DFT results

We ran r2SCAN on Si_Ge (site 4 of 12) in ordered Sn0.25Ge0.75 (Cm, #8) (1 in 36) and found that its density of states within about 0.4 eV of the Fermi energy is 0.057 states/eV per atom.
We ran HSE06 on MoP2 (Cmc21, #36) and found that its density of states within about 0.4 eV of the Fermi energy is 0.116 states/eV per atom.
We ran optB88-vdW on Au5Sn (R32) and found that its density of states within about 0.4 eV of the Fermi energy is 0.280 states/eV per atom.
When Pt_Ni in Zn3Ni2Rh (P4/mmm, #123) (1 in 8) is calculated with r2SCAN, the density of states within about 0.4 eV of the Fermi energy is 0.366 states/eV per atom.
We ran HSE06 on Va_Cu^× in Cu2Ti3O (P4132, #213) (24-atom cell) and found that its density of states within about 0.4 eV of the Fermi energy is 0.668 states/eV per atom.
We ran r2SCAN+D3(BJ) on Ti_Zr (next to 3 N) in Zr3CN (R3m, #160) (1 in 21) and found that its density of states within about 0.4 eV of the Fermi energy is 0.440 states/eV per atom, its spin polarization near EF is -15.87 %, its total magnetic moment per cell is 3.889 μ_B and its largest single-site spin moment (m_max) is 0.144 μ_B.
We ran rVV10 on AlPd (P213, #198) and found that its density of states within about 0.4 eV of the Fermi energy is 0.277 states/eV per atom.
When Zn_Ga in GaIr7 (Fm-3m, #225) (1 in 4) is calculated with r2SCAN+SOC, the density of states within about 0.4 eV of the Fermi energy is 0.808 states/eV per atom.
When Pt4Pd5In4 (P-1) is calculated with rev-vdW-DF2, the density of states within about 0.4 eV of the Fermi energy is 0.439 states/eV per atom.
We ran optPBE-vdW on Ga_Sn in SnInAg6 (P-6m2, #187) (1 in 6) and found that its density of states within about 0.4 eV of the Fermi energy is 0.306 states/eV per atom.
When Fe3Ge (Pm-3m) is calculated with mBEEF, the density of states within about 0.4 eV of the Fermi energy is 0.538 states/eV per atom, the spin polarization near EF is -6.29 % and the largest single-site spin moment (m_max) is 2.486 μ_B. Experimentally, it has an ordered moment of 2.2 μB (for Fe, magnetization and Mossbauer spectroscopy).
When As_Si (site 3 of 3) in InPt3La2Si4 (C222, #21) (1 in 12) is calculated with HSE06, the density of states within about 0.4 eV of the Fermi energy is 0.243 states/eV per atom.